First-principles data

- InSb2Te4 [R-3m]: r²SCAN+rVV10 ΔHf -0.2 eV atom⁻¹
- SiS2 [P42/nmc]: r²SCAN ΔHf -0.7 eV atom⁻¹ [experiment: SiS2 (Ibam): formation enthalpy -250 kJ/mol (298 K, thermochemical tables)]
- gallium aluminum selenide (GaAlSe3) [Cmc21]: r²SCAN+rVV10 ΔHf -0.8 eV atom⁻¹
- Re5CN [P-6m2]: r²SCAN ΔHf -0.1 eV atom⁻¹
- scandium titanium oxide (Sc2Ti3O9) [R-3c]: HSE ΔHf -3.1 eV atom⁻¹
- cesium tin tungsten nitride (Cs2SnWN4) [Imm2]: r²SCAN+rVV10 ΔHf -0.2 eV atom⁻¹
- Ni4Ga3Ge4 [R-3m]: LDA ΔHf -0.3 eV atom⁻¹
- Ta13W6Tl intermetallic [P4/nmm]: GGA-PBEsol ΔHf 0.0 eV atom⁻¹
- niobium antimonide (Nb3Sb2) [I4/mmm]: r²SCAN ΔHf -0.2 eV atom⁻¹
- Ta4C3Sb2 [P-3m1]: r²SCAN ΔHf -0.5 eV atom⁻¹
- K3Hf4Ti8N16 [R3m]: r²SCAN ΔHf -1.6 eV atom⁻¹
- calcium silver tin phosphide (Ca3Ag2Sn2P4) [P-3m1]: r²SCAN+rVV10 ΔHf -0.7 eV atom⁻¹
- lithium bismuth telluride (Li6Bi7Te14) [R-3]: r²SCAN+rVV10 ΔHf -0.5 eV atom⁻¹
- CaNiP2O7 [P-1]: r²SCAN+U ΔHf -2.6 eV atom⁻¹
- Zr21Si6C6N22 [P-3m1]: r²SCAN ΔHf -1.5 eV atom⁻¹
- Pb15TcO16 [I4mm]: r²SCAN ΔHf -1.2 eV atom⁻¹